Calculated properties

LAK run on α-Ge finished: incompressibility = 62 GPa; vs expt.: bulk modulus = 77.2 GPa (isothermal)
r2SCAN run on PrRu4P12 (space group Im-3) finished: unit cell dimension a = 8.079 angstrom; vs expt.: a = 8.042 Å (filled skutterudite)
optB86b-vdW run on monoclinic AuCl₃ (space group P2₁/c) finished: volume = 26 Å^3/atom; vs expt.: volume = 26.81 Å³/atom (diffraction)
optB88-vdW run on monoclinic In₂Li₂GeS₆ (space group Cc) finished: calculated smallest direct gap = 1.86 eV; vs expt.: band gap = 3.45 eV
r²SCANh run on EuF2 (space group Fm-3m) finished: elastic stiffness coefficient c33 = 125 GPa, elastic stiffness coefficient c44 = 32.2 GPa, elastic stiffness coefficient c66 = 32.2 GPa; vs expt.: C44 = 29.9 GPa (fluorite, single crystal, 300 K, ultrasonic)
LAK run on zinc-blende GaP (space group F-43m) finished: volume = 21 Å^3/atom; vs expt.: volume = 20.24 Å³/atom (diffraction)
LAK run on cubic FeNbSb (space group F4̄3m) finished: unit cell dimension a = 6.002 angstrom; vs expt.: a = 5.95 Å (half-Heusler, ceramic)
optB86b-vdW run on B2 GaRu (space group Pm3̄m) finished: net magnetic moment μ = 0.0 μB/atom